Simulation summary

1. simple cubic germanium in Pm-3m, cubic: PET-OMat-S (machine-learned potential) volume per atom 19.7 Å³ per atom [experimental value: Ge (Fd-3m): volume = 22.64 Å³/atom (298 K, diffraction)]
2. AlIn6As4Sb3 in R3m, rhombohedral, ε_biax = +1% in the (0001) plane: DFT (PBEsol) volume per atom 31.1 Å³ per atom
3. MoW3O12 in P4, tetragonal, uniaxial [001] strain of -1%: DFT (PBE) volume per atom 14.1 Å³ per atom
4. corundum vanadium trioxide: SevenNet-0 (machine-learned potential) (remark: doubtful: it relaxed to a cell whose proportions differ from the given one's by over 8%) volume per atom 10.7 Å³ per atom [experimental value: volume = 9.88 Å³/atom (diffraction)]